Calculated properties

GGA-PBE predicts that AlAsInP in Pm has a lowest optical phonon at the zone centre (negative if imaginary) of 55.87 cm⁻¹. r²SCAN gives CdGeO4Pb2 in I4mm a hole mass (harmonic mean over directions) of 2.275 m_e. r²SCAN gives Ge4PbSi4Sn3 in Cm (under uniaxial strain of +1% in the [010] direction) a lattice constant a of 13.81 Å, a lattice constant b of 4.221 Å, a lattice constant c of 11.85 Å, a density of 5.137 g/cm³, a mean distance to the nearest neighbour of 2.476 Å and a shortest distance from Ge to its first shell of neighbours of 2.386 Å. PET-OMat-S (machine-learned potential) gives Al5In3Sb8 in Cm a volume of 32 Å³/atom. PET-OMAD-S+D3(BJ) (machine-learned potential) predicts that Cl12InK4Ta in R-3m (biaxial ε∥ = -3%, (0001) plane) has a volume of 25 Å³/atom. LDA predicts that LaB6 in Pm-3m (at 2.5 GPa) has a density of states within about 0.2 eV of the Fermi level of 0.127 states/eV per atom. GGA-PBE predicts that AgCl6Cs2Y in Fm-3m has an electron effective mass of 0.40 m_e. SevenNet-l3i5 (machine-learned potential) gives CuMgO2 in P-6m2 a bulk modulus of 125 GPa. GGA-PBEsol gives C3NbTa2 in C2/m (C2/m ordering) (remark: doubtful: it includes the strain energy of another functional's geometry) an energy relative to the Immm order of -0.073 meV/atom. GGA-PBE gives high-temperature cubic Ni3Sn a density of states within about 0.2 eV of the Fermi level of 0.719 states/eV per atom and a mean Fermi velocity of 4.610 10⁵ m/s. PET-OMat-S (machine-learned potential) gives NaScBi2Sb2 in Pm a volume of 29 Å³/atom. GGA-PBEsol predicts that BrMg2P in P-6m2 has a formation energy of -0.8 eV/atom. GGA-PBEsol predicts that Sc3AlN in Pm-3m has a volume of 17 Å³/atom. GGA-PBE predicts that Al7Co4Rh in Pmmm has a density of states within about 0.4 eV of the Fermi level of 0.643 states/eV per atom. MACE-MPA-0 (machine-learned potential) predicts that N2ScY in P4/mmm has a shear modulus (Hill average) of 142.6 GPa, a Young's modulus (Hill average) of 339.8 GPa, an elastic constant C11 of 374.9 GPa, an elastic constant C12 of 79.06 GPa, an elastic constant C13 of 94.12 GPa and an elastic constant C33 of 368.5 GPa. GGA-PBEsol predicts that In2AuCl3 in P-3m1 has a lattice constant a of 4.220 Å, a lattice constant c of 10.18 Å, a density of 5.639 g/cm³ and a mean distance to the nearest neighbour of 2.919 Å. PET-OMat-S (machine-learned potential) predicts that GaIn2NSb2 in Imm2 (remark: doubtful: it relaxed to a cell whose proportions differ from the given one's by over 8%) has a lowest optical phonon at the zone centre (negative if imaginary) of 45.14 cm⁻¹. GGA-PBEsol predicts that B2CS in R3m has a bulk modulus of 149 GPa. GGA-PBEsol predicts that w-BN in P63mc (remark: doubtful: it includes the strain energy of another functional's geometry) has an energy relative to the P63/mmc structure of -15.53 meV/atom. HSE06@PBE gives Ge2O8SiZr in Cmmm a computed smallest direct gap of 4.043 eV. rev-vdW-DF2 gives GeO6Si2 in C2 (biaxial ε∥ = +1.6%, (001) plane) (remark: doubtful) a hole mass (harmonic mean over directions) of 3.234 m_e. r²SCAN+rVV10 gives HfZrNb2O8 in Pmm2 a computed band gap of 0.0 eV. GGA-PBEsol gives Al9Ta2Ti in Fmmm a formation energy of -0.4 eV/atom. GGA-PBE gives indium monosulfide (InS) in P63mc (remark: doubtful) a density of states at the Fermi level of 0.346 states/eV per atom. vdW-DF predicts that zirconium ditelluride (ZrTe2) in P-3m1 (remark: without LO-TO splitting) has a highest zone-center phonon of 199 cm-1. GGA-PBE predicts that B2Co7Y3 in P63/mmc has a formation energy of -0.3 eV/atom. PBE+D3(BJ) gives 1T-platinum diselenide in P-3m1 a volume of 20 Å³/atom. Experiment gives PtSe2 (P-3m1) a volume of 20.18 Å³/atom (diffraction). PBE+SOC gives a nanosheet of platinum ditelluride (PtTe2) (uniaxial strain of +1.5% parallel to the shortest primitive vector) a hole mass (harmonic mean over directions) of 0.382 m_e. GGA-PBE predicts that GeSi10Sn in Cm (biaxial ε∥ = -3.6%, (010) plane) has a volume of 21 Å³/atom. MACE-MPA-0 (machine-learned potential) gives AlBi2Ga in R3m a volume of 33 Å³/atom. r²SCAN+rVV10 gives PbCl2-type stannous chloride a volume of 26 Å³/atom. Measurements on it find a volume of 26.49 Å³/atom (diffraction). r²SCAN predicts that Cl3Cs2I3Ni2 in Cm (ferromagnetic configuration) has a largest spin moment on one atom of 1.504 μB.